First-principles data

Compound	Space group	Case	Theory	Remark	Result	measured
Sn₃Ge₂Si	Cm	-	PET-MAD-S 1.6 (machine-learned potential)	-	bulk modulus 51 GPa	-
In3AlO6	R3	-	GW (G₀W₀@PBE)	-	calculated lowest direct bandgap 2.924 eV	-
RuPtNi₆Si₈	Pm	-	MACE-MPA-0 (machine-learned potential)	-	E_form -0.5 eV atom⁻¹	-
GaB₃N₂P₂	Pmm2	-	r²SCAN	-	calculated lowest direct bandgap 1.663 eV	-
RuRh	P6̄m2	-	GGA-PBEsol	-	E_form 0.0 eV atom⁻¹	-
VSe2	-	sheet	LDA	doubtful	workfunction 5.3 eV	-
Ag₃BO₃	R32	+1.2% uniaxial deformation along [0001]	PET-OMat-S (machine-learned potential)	-	cell volume per atom 14 A^3/atom	unstrained Ag3BO3 (R32): volume 13.59 Å³/atom (diffraction)
InGa₆AlN₈	Pm	(010) in-plane biaxial strain of -0.5%	HSE06@PBE	-	calculated lowest direct bandgap 2.805 eV	-
Fe₄Co₃Pd	Cmmm	cell parameters taken from Fe₄Co₃Ni	LDA	-	net spin moment 2.1 μB/atom	-
In₂Ga₂P₃Bi	Cm	-	GGA-PBE	-	calculated band gap 0.0 eV	-
BaNbPO₂	P4/mmm	-	MACE-MPA-0 (machine-learned potential)	-	C44 34.42 GPa; ν_VRH 0.307; longitudinal sound speed in the polycrystalline material 5.687 km s⁻¹; aggregate shear-wave velocity V_S 2.999 km s⁻¹; θ_D^el 383.6 K	-
ScGaO₃	R32	-	GGA-PBEsol	-	cell volume per atom 11 A^3/atom	-
Rb₂CaSnBr₆	P4/mmm	cell parameters taken from Rb₂PbSnBr₆	GGA-PBE	-	CBM effective mass 0.23 m_0	-
VSiC₂	P6₃mc	cell parameters taken from WSiC₂	revPBE	-	D(E) averaged from about 0.2 eV below to about 0.2 eV above E_F 0.547 states/eV per atom	-
Cd₃ZnS₃Se	P3m1	-	PET-OMat-S (machine-learned potential)	-	bulk modulus 53 GPa	-
CsRbF₂	P4/mmm	-	PBE+D3	-	C33 52.07 GPa; C44 9.54 GPa	-